Within DFT (LDA), Li2PdCd (Fm-3m) (on the lattice of Li2PdAg) is found to have a lowest zone-center optical phonon frequency (negative if imaginary) of 127.7 cm-1.
Within DFT-PBEsol, LuY2N3 (P-3m1) is found to have an average volume per atom of 13.8 Å³/atom.
Within DFT (LDA), C15 ZrZn2 (Fd-3m) (at 7.5 GPa) is found to have a mean density of states in a window of roughly ±0.2 eV centred on EF of 1.179 states/eV per atom.
Within PET-OMat-S (machine-learned potential), Cs4ZnCl6 (Im-3m) (+1.5% uniaxial strain along [001]) is found to have an average volume per atom of 43.7 Å³/atom.
Pb2TiSnO6 (Pmm2) was studied in DFT (LDA), where its calculated VBM–CBM gap equals 2.17 eV.
tin (Imma) (-4.5% biaxial strain in the (001) plane) was studied in DFT-PBEsol, where its average volume per atom equals 25.5 Å³/atom. Experiment gives unstrained Sn (I41/amd) a volume of 27.06 Å³/atom (298 K, diffraction).
Within PBE+U, PbVB3O7 (Cmme) is found to have a lattice parameter along the a axis of 8.217 angstrom, a lattice constant b of 12.08 angstrom and a c-axis lattice parameter of 4.679 angstrom.
La2TiGaO6 (P4/mmm) was studied in MACE-MPA-0 (machine-learned potential), where its K0 equals 195 GPa.
Within MACE-MPA-0 (machine-learned potential), lutetium tantalate (I-4m2) is found to have a lowest zone-center optical phonon frequency (negative if imaginary) of 59.66 cm-1.
Within DFT-r2SCAN, Hf2GeSiS2 (P-4m2) is found to have a formation enthalpy of -1.23 eV atom⁻¹.
Within DFT-r2SCAN, monoclinic sodium hydroxide is found to have a lowest zone-center optical phonon frequency (negative if imaginary) of -261.0 cm-1, a mean electronic dielectric constant ε∞ of 2.235 and a directionally averaged long-wavelength refractive index of 1.495. Experiment gives NaOH (orthorhombic, Cmcm) a refractive index of 1.472 (at 589 nm, greatest principal value).
Within DFT-PBE, zinc silicon nitride (P3m1) (-1.2% biaxial strain in the (0001) plane) is found to have a calculated VBM–CBM gap of 0.69 eV.
Within DFT-PBE, SnSi2O6 (C222) (remark: doubtful: it includes the strain energy of another functional's geometry) is found to have a formation enthalpy of -2.20 eV atom⁻¹.
Cs2SnBr2I4 (Imm2) (-1.6% uniaxial strain along [001]) was studied in DFT-PBE, where its calculated Eg (direct) equals 0.518 eV. Experiment gives Cs2SnBr2I4 (alloy, Fm-3m) a band gap of 1.4 eV (film, from diffuse reflectance spectra).
SrRuO3 (I4/mcm) was studied in MACE-MPA-0 (machine-learned potential), where its formation enthalpy equals -1.92 eV atom⁻¹.
Within DFT (LDA), PbSnSbCl (Amm2) (remark: doubtful: it includes the strain energy of another functional's geometry) is found to have a formation enthalpy of -0.31 eV atom⁻¹.
silicon diselenide (P3121) (-0.5% biaxial strain in the (0001) plane) was studied in DFT-PBEsol, where its ε⊥ (normal to the (0001) plane) equals 0.098 %.
GeSn8C (Imm2) was studied in MACE-MPA-0 (machine-learned potential), where its K0 equals 53 GPa.
Within DFT-r2SCAN, Cs2BiSbO4 (C2) (remark: doubtful: it includes the strain energy of another functional's geometry) is found to have a formation enthalpy of -1.57 eV atom⁻¹.
NbMoNi6 (P-6m2) was studied in MACE-MPA-0 (machine-learned potential), where its formation enthalpy equals -0.16 eV atom⁻¹.
Within SevenNet-0 (machine-learned potential), Ti3Hf2C2N3 (Cm) is found to have a K0 of 259 GPa.
EuGe2-type calcium disilicide (-2.25% biaxial strain in the (11-20) plane, other dimensions held) was studied in DFT-PBEsol (remark: without LO-TO splitting), where its top zone-centre optical mode equals 464 cm-1. In experiments on unstrained CaSi2 (layered Zintl phase, R-3m), the highest zone-centre phonon is 415 cm⁻¹ (powder, Raman spectroscopy).
scheelite lanthanum niobate (+1% biaxial strain in the (001) plane) was studied in DFT-PBE, where its calculated VBM–CBM gap equals 4.12 eV. Measurements on LaNbO4 (C2/c) find an optical gap of 4.35 eV (from a fit that allows for excitons, at an unstated temperature, by diffuse reflectance, on a powder).
Within LDA (VWN), Li2PdAu (Fm-3m) is found to have a mean density of states in a window of roughly ±0.2 eV centred on EF of 0.217 states/eV per atom and a Fermi velocity averaged over the Fermi surface of 10.86 10⁵ m/s.